First-principles data

compound, space group, system, functional, remark, result, experimental value
tetragonal ordered Sr0.5Ca0.5TiO3, #121, -, PBE, doubtful: the cell and its end members may not have kept one structure, mixing energy relative to SrTiO3 and CaTiO3 in the I4/mcm structure 6.383 meV per atom, -
Zn2Al3, -, "thin film exposing the (010) face, t_film ≈ 14 Å, surface ∥ parent {110}_cubic, outermost Al → In", PBEsol, doubtful, DOS within ~0.2 eV of EF 0.388 states/eV per atom, -
TiAg, P4/nmm, -, SevenNet-0 (machine-learned potential), -, volume 17.5 A^3/atom, TiAg (P4/mmm): volume 17.17 Å³/atom (diffraction)
tetragonal CeCo2Si2(100) surface, #139, 7.8 Å thick layer, r²SCAN+rVV10, -, calculated electronic band gap 0.00 eV, "bulk CeCo2Si2 (I4/mmm): band gap 0 eV (a metal, no gap)"
cotunnite-type PbF2, -, "In_Pb center, 1 out of 8", PBEsol, -, substitution energy 1.27 eV, -
monoclinic ordered WSe0.5Te1.5, #6, "H_i⁰ center, supercell of 24 atoms", r²SCAN+D3(BJ), -, largest host-atom relaxation distance 0.076 Å, -
WMoN2, P3m1, "(11-20) surface, 8.7 Å film", PBE, -, DOS within ~0.2 eV of EF 0.561 states/eV per atom, -
rhombohedral ZrNbC2(11-20) surface, #166, 6.4 Å thick layer, optB88-vdW, doubtful: it includes the strain energy of another functional's geometry, E_surf 3.32 J/m^2, -